DFT results

When Ta$_{3}$Al [Pm-3n] is calculated with PET-OMAD-S (machine-learned potential), the bulk modulus is 168 GPa.

When A-lanthanum oxide (under biaxial strain of +1.5% in the (10-10) plane) is calculated with GW (G0W0 from PBE), the computed band gap is 5.6 eV. As measured, unstrained La2O3 (P-3m1) has a band gap of 5.5 eV (optical edge).

We ran r²SCAN on V$_{5}$CN$_{4}$ [R-3m] (at 3 gigapascals) and found that its relative volume change is -0.894 %.

When Na$_{3}$PS$_{2}$Se$_{2}$ [Cc] (ordered P1 structure) is calculated with GGA-PBEsol, the ρ is 2.993 g/cc and the mean nearest-neighbour distance is 2.389 Å.

We ran GGA-PBEsol on thallium bismuth selenide (TlBiSe$_{2}$) [R-3m] (under biaxial strain of -1% in the (0001) plane) and found that its total energy per atom referenced to zero strain is 1.279 meV atom⁻¹ and its direction-averaged in-plane stress σ$_{ip}$ (positive for tension) is -0.675 GPa.

We ran r²SCAN on LaSc$_{3}$N$_{4}$ [Cmmm] and found that its cell volume per atom is 13 Å³ per atom.

When Ba2HfZrO6 [P4/mmm] (-2.4% biaxial strain in the (110) plane, other dimensions held) is calculated with GGA-PBE (remark: doubtful), the directionally averaged hole effective mass (harmonic mean) is 1.235 m0.

When NaLiNb2O6 [R3] (+1.2% biaxial strain in the (0001) plane) is calculated with rev-vdW-DF2, the directionally averaged hole effective mass (harmonic mean) is 2.762 m0.

When Cs$_{2}$LiVP$_{2}$ [Ibam] is calculated with GGA-PBE, the max. atomic spin moment m$_{s}$ is 1.080 μB.

We ran WC on Co$_{4}$Fe$_{2}$InGe [P4/nmm] (remark: doubtful: it includes the strain energy of another functional's geometry) and found that its formation enthalpy is -0.1 eV/atom.

When h-BN [P63/mmc] (+2% biaxial strain in the (0001) plane) is calculated with rev-vdW-DF2, the min. optical phonon freq. at Γ (imag. as negative) is 41.13 cm-1.

When gallium antimonide (GaSb) [I-4m2] is calculated with RPBE, the average DOS within approximately ±0.2 eV of the Fermi level is 0.425 states/eV per atom and the Fermi-surface average of v$_{F}$ is 11.29 10⁵ m/s.

When Hf2Si2SeS [P4mm] is calculated with SCAN (remark: without LO-TO splitting), the top zone-centre optical mode is 340 cm-1.

When CaNiGeH [P4/nmm] (under biaxial strain of -0.5% in the (100) plane) is calculated with GGA-PBEsol, the c is 7.523 Å, the ρ is 4.896 g/cc, the mean nearest-neighbour distance is 2.297 Å, the shortest H–X distance (X in the first shell) is 2.274 Å, the longest H–neighbour distance in the first coordination sphere is 2.280 Å and the (100) out-of-plane strain is 0.246 %. In experiments on unstrained CaNiGeH (P4/nmm), a = 3.999, c = 7.76 Å (diffraction).

When Ta6CN2 [P312] (-1.2% uniaxial strain along [0001]) is calculated with GGA-PBE, the average DOS within approximately ±0.2 eV of the Fermi level is 0.284 states/eV per atom.

We ran PET-OMAD-S (machine-learned potential) on Ge3Si [P-3m1] (remark: without LO-TO splitting) and found that its top zone-centre optical mode is 388 cm-1.